{"formula": "K4CrPtF12", "sg": "R-3m", "xc": "HSE06", "net spin moment [μB per atom]": 0.1}
{"formula": "Ag-Ni-Al compound Ag3NiAl4", "sg": "R3, #146", "xc": "PBE", "cell volume per atom [Å^3/atom]": 16}
{"formula": "4H-MnSrO3", "experimental value": "volume 11.64 Å³/atom (diffraction)", "xc": "SevenNet-0 (machine-learned potential)", "remark": "not the ground state", "cell volume per atom [Å^3/atom]": 12}
{"formula": "FeScO3 (iron scandium oxide)", "sg": "R32, #155", "xc": "PBEsol", "remark": "not the ground state", "cell volume per atom [Å^3/atom]": 11}
{"formula": "In2Ba3O3Te3", "sg": "Imm2, #44", "xc": "PBEsol0", "theoretical lowest direct bandgap [eV]": 0.790}
{"formula": "HfSeO", "case": "2D sheet, +1% biaxial strain in its plane", "xc": "PBEsol", "mean normal membrane stress (tension positive) [N/m]": 1.534}
{"formula": "CsCl-type CoSi", "sg": "Pm-3m, #221", "xc": "revPBE", "net spin moment [μB per atom]": 0.3}
{"formula": "SrTlV2F11", "sg": "I4/m", "xc": "PBE+U", "largest local spin magnetic moment μ_spin [μ_B]": 1.050}
{"formula": "NbP (niobium phosphide)", "sg": "I41md, #109", "case": "-3% biaxial strain in the (100) plane", "experimental value": "unstrained NbP (non-centrosymmetric tetragonal, I41md): a = 3.335, c = 11.379 Å (300 K, powder XRD); unstrained NbP (β, I41md): density 6.54 g/cm³ (X-ray)", "xc": "PBE", "c-axis length [Å]": 11.09, "ρ_calc [g cm⁻³]": 6.666, "average nearest-neighbor distance ⟨d_NN⟩ [Å]": 2.510, "smallest first-neighbour distance of niobium [Å]": 2.494, "distance from niobium to the furthest atom in its first coordination sphere [Å]": 2.527, "ε_zz (z normal to the (100) plane) [%]": 2.686}
{"formula": "γ-CuBr", "sg": "F-43m", "case": "+1% biaxial strain in the (001) plane", "experimental value": "unstrained CuBr (F-43m): highest zone-centre phonon 135 cm⁻¹ (77 K, inelastic neutron scattering)", "xc": "PBEsol", "remark": "without LO-TO splitting", "highest Γ-point phonon frequency [cm⁻¹]": 144}
{"formula": "Ga5AlN6 (gallium aluminum nitride)", "sg": "R3, #146", "case": "-0.8% biaxial strain in the (0001) plane", "xc": "HSE06@PBE", "theoretical lowest direct bandgap [eV]": 3.619}
{"formula": "A15 PtV3", "sg": "Pm-3n, #223", "experimental value": "band gap 0 eV (A15, a metal, no gap)", "xc": "optB86b-vdW", "theoretical band-gap energy [eV]": 0.0}
{"formula": "Mo2S3Se", "sg": "P3m1", "case": "-3% uniaxial strain along [0001]", "xc": "PET-MAD-S 1.6+D3(BJ) (machine-learned potential)", "strain energy [meV/atom]": 3.183, "uniaxial stress (+ tensile, − compressive) [GPa]": -1.924}
{"formula": "ordered InAl0.75Ga0.25O3", "sg": "R3, #146", "xc": "r²SCAN+D3(BJ)", "theoretical lowest direct bandgap [eV]": 3.072}
{"formula": "Ta3W3N4 (tantalum tungsten nitride)", "sg": "P4mm, #99", "case": "+0.75% uniaxial strain along [001]", "xc": "optB88-vdW", "cell volume per atom [Å^3/atom]": 12}
{"formula": "ordered Hf0.25Zr0.25Ti0.5N", "sg": "Cm, #8", "case": "-1.5% uniaxial strain along [010]", "xc": "PET-MAD-S 1.6 (machine-learned potential)", "cell volume per atom [Å^3/atom]": 11}